Calculated properties

Crystal, Symmetry, Theory, R2SCAN gap with the coupling [eV], experimental value
monoclinic CsLiCeTe₃, P2₁/m, r2SCAN + spin-orbit coupling, 0.55, -
Cs2B12H12, Fm-3, r2SCAN + spin-orbit coupling, 5.92, -
Bi4GeTe6S, P-3m1, r2SCAN + spin-orbit coupling, 0.00, -
triclinic C₂₆H₃₄N₄O₆S₂, P1̄, r2SCAN + spin-orbit coupling, 3.51, -
orthorhombic BaLu₂S₄, Pnma, r2SCAN + spin-orbit coupling, 2.01, -
tetragonal RaAgTeF, P4/nmm, r2SCAN + spin-orbit coupling, 1.62, -
monoclinic Au₂O₂(SO₄), Pc, r2SCAN + spin-orbit coupling, 1.30, -
trigonal Li₂Zr(PO₄)₂, P3̄, r2SCAN + spin-orbit coupling, 4.44, -
monoclinic CsLiZnCl₄, P2₁/m, r2SCAN + spin-orbit coupling, 5.07, -
TlPaF6, R-3m, r2SCAN + spin-orbit coupling, 3.34, -
AgBiOS, P4/nmm, r2SCAN + spin-orbit coupling, 0.68, "band gap = 1.5 eV (tetragonal ZrSiCuAs type, powder, diffuse reflectance UV-Vis)"
cubic Rb₂SrMgH₆, Fm3̄m, r2SCAN + spin-orbit coupling, 3.37, -
monoclinic TlV₃O₈, P2₁/m, r2SCAN + spin-orbit coupling, 1.97, -
hexagonal YInSeS, P6̄m2, r2SCAN + spin-orbit coupling, 0.91, -
rhombohedral RbTlI₂, R3̄m, r2SCAN + spin-orbit coupling, 3.08, -
CsBaZnBr5, C2/c, r2SCAN + spin-orbit coupling, 4.31, -